NbTaTiC3 [I4mm], under biaxial strain of +1.6% in the (001) plane; r2SCAN meta-GGA; lattice parameter along the a axis: 3.187 angstrom; length of lattice vector c: 13.20 angstrom; ρ: 8.864 g/cc; mean nearest-neighbor separation: 2.163 angstrom; minimum first-shell coordination distance d_min of Ti: 2.170 angstrom; maximum distance from Ti to its first-shell neighbors: 2.254 angstrom
TaTiC2 [Pmm2]; DFT (PBE); calculated energy band gap: 0.00 eV
Zn4MgO5 [I-4m2]; HSE06 hybrid DFT; calculated minimum direct band gap: 2.774 eV [observed: Zn0.8Mg0.2O (alloy, Fm-3m): smallest direct gap = 4.73 eV (film, abstract says band gap)]
B2 AlSc; optB88-vdW; near-Fermi-level density of states (DOS, window half-width ≈ 0.2 eV): 0.423 states/eV per atom; average Fermi velocity: 4.383 10⁵ m/s
TiZrBa2O6 [P4/mmm], uniaxial strain ε = +2.4% along [001]; DFT (PBEsol); lattice parameter along the a axis: 4.078 angstrom; length of lattice vector c: 8.324 angstrom; ρ: 6.114 g/cc; mean nearest-neighbor separation: 2.183 angstrom; minimum first-shell coordination distance d_min of Zr: 2.039 angstrom; maximum distance from Zr to its first-shell neighbors: 2.182 angstrom
ThCr2Si2-type Co2LaP2, (001)-layered antiferromagnetic order; AM05; magnetic moment: 0.00 μB/atom [observed: Co2LaP2 (I4/mmm): saturation moment per atom = 0.16 μB]
CoFeB2 [P21/m]; PET-OMat-S (machine-learned potential); formation energy: -0.36 eV/atom
Mo2W2Se3Te5 [Pm], under biaxial strain of -0.75% in the (001) plane; r²SCAN+D3(BJ); maximum distance from Mo to its first-shell neighbors: 2.839 angstrom; relative change in the (001) interplanar spacing: 0.858 %
Ta3Sb [Pm-3n]; DFT (PBEsol); near-Fermi-level density of states (DOS, window half-width ≈ 0.2 eV): 0.346 states/eV per atom
Sn3VS8 [P2/m]; PBE+D3(BJ); magnetic moment: 0.06 μB/atom
Zr2MoRh3 [R-3m], +3% biaxial strain in the (0001) plane; r2SCAN meta-GGA; near-Fermi-level density of states (DOS, window half-width ≈ 0.2 eV): 0.952 states/eV per atom
Al2Sc3YN6 [C2], under biaxial strain of -1% in the (001) plane; r2SCAN meta-GGA; electron effective mass: 0.33 m₀
Bi2Cu3Au3 [Amm2], lattice parameters set to Au3Cu3Sn2 values; DFT-LDA; calculated energy band gap: 0.00 eV
Sn3SeTe2 [P-3m1]; PET-OMAD-S (machine-learned potential) (remark: without LO-TO splitting); ω_max(Γ): 136 cm⁻¹
LaAlO3 [R3m]; PBE+D3(BJ); formation energy: -2.46 eV/atom [observed: La2Al2O6 (R-3c): formation enthalpy = -3588 kJ/mol (298 K)]
L12 Ir3Ta; DFT (PBEsol) (remark: without LO-TO splitting); ω_max(Γ): 179 cm⁻¹
AlGa2InSe4 [P3m1], under biaxial strain of +2% in the (0001) plane; PET-MAD-S 1.6+D3(BJ) (machine-learned potential); strain energy: 6.812 meV atom⁻¹; average of the two in-plane principal stresses (tension taken as positive): 2.064 GPa
rutile GeO2 [P42/mnm], +2.4% biaxial (001) strain at constant perpendicular cell length; rigid-ion Morse (force field); strain energy: 18.79 meV atom⁻¹; average of the two in-plane principal stresses (tension taken as positive): 12.28 GPa
AlInPAs [R3m], under biaxial strain of -2% in the (10-10) plane; HSE06@PBE; calculated minimum direct band gap: 1.552 eV
MgMn2F10 [C2]; PBE+U; formation energy: -2.74 eV/atom
Ag3Ni [I4/mmm]; DFT (PBE); ρ × λ parallel to the c axis: 9.840 10⁻¹⁶ Ω m²
Nb2V2SrO9 [Aea2]; PBE+U; lattice parameter along the a axis: 5.636 angstrom; lattice parameter b: 25.98 angstrom; length of lattice vector c: 5.626 angstrom
chalcopyrite MgSiN2 [I-42d]; revPBE+D3; arithmetic mean of the Voigt and Reuss shear moduli: 99.78 GPa; E_VRH: 251.6 GPa; stiffness matrix element C11: 316.1 GPa; stiffness matrix element C12: 83.97 GPa; stiffness matrix element C13: 149.8 GPa [observed: MgSiN2 (Pna21): shear modulus = 113 GPa (powder), Young's modulus = 281 GPa (powder)]
AgPdAl2 [Fm-3m]; DFT (PBE) (remark: without LO-TO splitting); ω_max(Γ): 242 cm⁻¹